## PtTiSi (space group Pnma)
PBEsol results
lattice constant a: 6.302 Å
lattice constant b: 3.780 Å
lattice constant c: 7.325 Å
density: 10.32 g/cm³
mean distance to the nearest neighbour: 2.462 Å
shortest distance from Si to its first shell of neighbours: 2.382 Å
observed: a = 6.336, b = 3.802, c = 7.337 Å (powder XRD, on the paper's own axes)

## Sb₄SeTe₅ (space group Cm)
PET-MAD-S 1.6+D3(BJ) (machine-learned potential) results
volume: 33 Å³/atom

## Al₂CuTi (space group P4/mmm)
SevenNet-0 (machine-learned potential) results
lowest optical phonon at the zone centre (negative if imaginary): 116.6 cm⁻¹

## PtHfS₂Se₂ (space group P3m1), +1% uniaxial deformation along [1-100]
MACE-MPA-0+D3(BJ) (machine-learned potential) results
volume: 22 Å³/atom

## AlY₂ScN₄ (space group Cmmm)
PET-OMAD-S (machine-learned potential) results
shear modulus (Hill average): 115.2 GPa
Young's modulus (Hill average): 282.7 GPa
Poisson's ratio (Hill average): 0.227
longitudinal speed of sound in a polycrystal: 7.969 km/s
transverse speed of sound in a polycrystal: 4.738 km/s
elastic Debye temperature: 675.4 K

## AlBNAs (space group P-6m2)
PBE+D3(BJ) results
calculated band gap: 0.6 eV

## SnSrBr₄ (space group P4/nmm), under 2 GPa
r2SCAN+rVV10 results
electron effective mass: 0.51 m_e

## SnCuO₂ (space group I4mm)
CHGNet 0.3.0 (machine-learned potential) results
remark: doubtful: it relaxed to a cell whose proportions differ from the given one's by over 8%
volume: 18 Å³/atom